Calculated properties

[TASK] cubic double perovskite Ba2MgWO6: electron effective mass m* = 1.26 m₀
[PET-OMAD-S (machine-learned potential)] Hf2Si (hafnium silicide) (space group I4/mcm) (remark: without LO-TO splitting): highest-frequency Γ mode without LO–TO splitting = 330 cm-1
[PBEsol] α-MoB2: lattice constant a = 3.017 angstrom, length of lattice vector c = 3.282 angstrom, density ρ = 7.546 g/cm^3, average nearest-neighbor distance = 1.959 angstrom, shortest Mo–X distance (X in the first shell) = 2.393 angstrom, longest center-to-vertex distance in the Mo coordination polyhedron = 2.393 angstrom; vs experiment: a = 3.05 Å (AlB2 (C32) type, boron-deficient, near 70 at.% B, X-ray diffraction), density = 7.8 g/cm³ (hexagonal)
[SCAN] CsAu3Se2 (space group P-3m1): heat of formation = -0.56 eV atom⁻¹
[PBE] rocksalt SrTe, at 1 GPa: volume per atom = 36.9 Å^3/atom
[r²SCAN] Ag-Cu-In compound Ag2CuIn (space group I-4m2), in the Ag2CuAl lattice: DOS within ~0.2 eV of EF = 0.281 states/eV per atom, direction-averaged Drude plasma frequency = 8.819 eV, in-plane Drude plasma frequency = 9.069 eV, bare c-axis plasma frequency ωp,c = 8.297 eV, direction-averaged ρλ = 8.523 10⁻¹⁶ Ω m², basal-plane ρλ = 8.215 10⁻¹⁶ Ω m²
[r²SCAN] rhombohedral Al4C3 (space group R-3m): calculated E_gap = 1.68 eV; vs experiment: band gap = 3.0 eV (approximate value)
[PBEsol] CaCuS2 (calcium copper sulfide) (space group P4/mmm): volume per atom = 19.3 Å^3/atom
[PET-MAD-S 1.6 (machine-learned potential)] 2H-CuGaO2: direction-averaged lattice contribution to the thermal conductivity at 300 K = 23.21 W m-1 K-1, κph(300 K) perpendicular to the c axis = 19.60 W m-1 K-1, lattice contribution to the c-axis thermal conductivity at 300 K = 30.43 W m-1 K-1, directionally averaged lattice thermal conductivity at 300 K without isotope scattering = 23.61 W m-1 K-1
[PBEsol] LiH (lithium hydride) (space group Fm-3m): shear modulus (VRH average) = 45.69 GPa, polycrystalline Young's modulus (Hill) = 97.58 GPa, single-crystal elastic constant C11 = 92.26 GPa, single-crystal elastic constant C12 = 10.33 GPa, single-crystal elastic constant C44 = 49.14 GPa; vs experiment: shear modulus = 35.6 GPa (powder, ultrasonic pulse-echo), Young's modulus = 77.6 GPa (powder, ultrasonic pulse-echo), C11 = 67.5 GPa (NaCl type, single crystal, 298 K, 7Li isotope, ultrasonic), C12 = 14.9 GPa (298 K, adiabatic, 7Li isotope), C44 = 45.9 GPa (single crystal, 298 K, 7Li isotope, adiabatic)
[PBEsol] KNO3 (space group R3m), at 16 GPa (remark: without LO-TO splitting): highest-frequency Γ mode without LO–TO splitting = 1404 cm-1
[PBEsol] KLaS2 (space group R-3m): volume per atom = 28.2 Å^3/atom; vs experiment: volume = 28.79 Å³/atom (300 K, diffraction)
[PBEsol] YBi2O4I (space group P4/mmm): calculated direct band gap = 1.882 eV
[PBEsol+D3(BJ)] Li3Sb (lithium antimonide) (space group Fm-3m), uniaxial strain ∥ [111]: -2.25%: calculated E_gap = 0.67 eV; vs experiment: unstrained Li3Sb (β, Fm-3m): band gap = 1.25 eV
[r2SCAN+rVV10] Ge5Si (space group P3m1), biaxially strained by +0.75% in the (11-20) plane: volume per atom = 22.5 Å^3/atom
[HSE06@PBE] Li2ZrN2 (space group P-3m1), +0.8% biaxial strain in the (0001) plane: calculated E_gap = 3.05 eV
[PBE] ScInAlN3 (scandium indium aluminum nitride) (space group P3m1): bulk modulus B0 = 195 GPa
[PBEsol0] zincblende CdTe (space group F-43m), at 1 GPa: calculated direct band gap = 2.094 eV; vs experiment: CdTe (sphalerite, F-43m) at ambient pressure: band gap = 1.5 eV (at Γ)
[LDA] Ca-Zn compound CaZn5 (space group P6/mmm): volume per atom = 15.9 Å^3/atom
[r²SCAN] fcc Al, at 20 GPa: volume per atom = 13.6 Å^3/atom; vs experiment: Al (Fm-3m) at ambient pressure: volume = 16.60 Å³/atom (diffraction)
[TPSS] B2 VRu, [001]–[110] shear strain: +3.6%: DOS within ~0.2 eV of EF = 1.567 states/eV per atom, mean carrier speed at the Fermi energy = 3.070 10⁵ m/s, ΔE vs. the undeformed cell = 6.429 meV atom⁻¹, σ_shear = 4.144 GPa
[PBEsol] cubic GaAs, uniaxial strain ∥ [110]: +2.4%: frequency of the lowest Γ-point optical mode (negative values denote imaginary frequencies) = 255.5 cm-1
[LDA] B1 NbC, uniaxial strain ∥ [001]: +0.75%: calculated E_gap = 0.00 eV; vs experiment: unstrained NbC (Fm-3m): band gap = 0 eV (a metal, no gap)
[PBEsol] cubic ZnTe, biaxially strained by +0.5% in the (001) plane: isotropic aggregate VP = 3.811 km/s, polycrystalline shear wave velocity = 2.053 km/s, elastic-constant Debye temperature TD = 224.7 K; vs experiment: unstrained ZnTe (F-43m): longitudinal speed of sound = 3.8 km/s (298 K), Debye temperature = 222 K
[PET-OMAD-S (machine-learned potential)] SiS2 (space group P3221): shear modulus (VRH average) = 19.12 GPa, polycrystalline Young's modulus (Hill) = 48.57 GPa, single-crystal elastic constant C11 = 50.88 GPa, single-crystal elastic constant C12 = 25.29 GPa, single-crystal elastic constant C13 = 15.96 GPa, single-crystal elastic constant C33 = 112.3 GPa
[PBEsol] InGa3Sb4 (indium gallium antimonide) (space group P-4m2): volume per atom = 30.1 Å^3/atom
[revTPSS] Mo-Ag compound MoAg (space group Pmma): DOS within ~0.2 eV of EF = 0.809 states/eV per atom, mean carrier speed at the Fermi energy = 3.893 10⁵ m/s
[PBE0@PBE] cubic perovskite CsCaBr3: calculated direct band gap = 6.597 eV
[GW (G₀W₀@PBE)] antifluorite Li2Te, at 4.5 GPa: calculated direct band gap = 5.159 eV
[MACE-MPA-0 (machine-learned potential)] Cu-Al compound CuAl5 (space group P2/m): frequency of the lowest Γ-point optical mode (negative values denote imaginary frequencies) = 69.63 cm-1
[PBEsol] B2AsSb (space group R3m), uniaxial strain ∥ [0001]: -0.75%: electron effective mass m* = 0.30 m₀
[PBEsol] BaMg2As2 (barium magnesium arsenide) (space group C2/m): lattice constant a = 7.728 angstrom, cell length b = 4.467 angstrom, length of lattice vector c = 7.654 angstrom, density ρ = 4.220 g/cm^3, average nearest-neighbor distance = 2.822 angstrom, average distance from As to its 4 nearest neighbors = 2.704 angstrom